First-principles data

With WC, we obtain for WSi2C3 [Imm2] a density of states within about 0.2 eV of the Fermi level of 0.449 states/eV per atom.
With MN15, we obtain for Cd3Mg2S5 [R3m] ((0001) in-plane biaxial strain of +1.5%) a calculated band gap of 3.99 eV.
With DFT-PBEsol, we obtain for Tl2ThSnS4 [P2/m] (remark: doubtful) a static permittivity of 41.8.
Calculations on CaLa2Ir [R-3m] with DFT (r2SCAN) yield a lowest optical phonon at the zone centre (negative if imaginary) of 45.05 cm⁻¹.
With hybrid DFT (HSE06), we obtain for anti-Ruddlesden-Popper Ca4OSb2 a volume of 25.6 Å³/atom. Experimentally, it has a volume of 25.53 Å³/atom (diffraction).
Calculations on AlInLaSr [P4mm] with DFT (r2SCAN) yield an energy of formation of -0.41 eV/atom.
Calculations on La3Ga2 [I4/mmm] with DFT (r2SCAN) yield an energy of formation of -0.47 eV/atom.
With hybrid DFT (HSE06), we obtain for CdScY [I4mm] a lowest optical phonon at the zone centre (negative if imaginary) of 113.7 cm⁻¹.
Calculations on As2Ga2InN [Imm2] (shear strain of +1.12% between the [100] and [001] directions) with PET-OMAD-S (machine-learned potential) yield a lowest optical phonon at the zone centre (negative if imaginary) of 55.49 cm⁻¹.
With DFT (LDA), we obtain for HfNiPtZn [F-43m] a density of states within about 0.2 eV of the Fermi level of 0.558 states/eV per atom and a mean Fermi velocity of 5.083 10⁵ m/s.
With PET-OMAD-S (machine-learned potential), we obtain for CdRh5 [P4/mmm] (-1.2% axial strain in the [110] direction) (remark: without LO-TO splitting) a top optical phonon of 237 cm-1.
Calculations on Co4Zn [I4/m] (external pressure of 12 GPa) with LDA (VWN) yield a density of states within about 0.2 eV of the Fermi level of 1.226 states/eV per atom, a spin polarisation near the Fermi level of -64.73 % and a largest spin moment on one atom of 1.441 μB.
Calculations on Al10TiW [P312] with DFT-PBEsol (remark: without LO-TO splitting) yield a top optical phonon of 387 cm-1.
Calculations on GaLa2Ni [P4/mmm] with hybrid DFT (HSE06) yield an energy of formation of -0.40 eV/atom.
Calculations on LaCoCd5 [P4/mmm] (on the lattice of LaCoIn5) with PBEsol+SOC yield a density of states within about 0.2 eV of the Fermi level of 1.007 states/eV per atom, a largest spin moment on one atom of 1.080 μB and a largest orbital moment on one atom, in size of 0.109 μB.
Calculations on IrO4P [I41md] with MACE-MPA-0 (machine-learned potential) yield an energy of formation of -1.25 eV/atom.